crystal; symmetry; case; functional; cell volume per atom [Å³/atom]; experiment
HgBe₃S₂Se₂; No. 25; -0.8% biaxial strain in the (001) plane; GGA-PBEsol; 17.8; -
Ba₂Ag₅SbSe₅S; No. 8; -; SevenNet-0 (machine-learned potential); 26.3; -
Na₂AgCl₃; No. 71; +2% biaxial strain in the (001) plane; r2SCAN+rVV10; 21.7; -
calcium ferrite-type strontium indate; -; -; r²SCAN; 13.3; volume 13.10 Å³/atom (diffraction)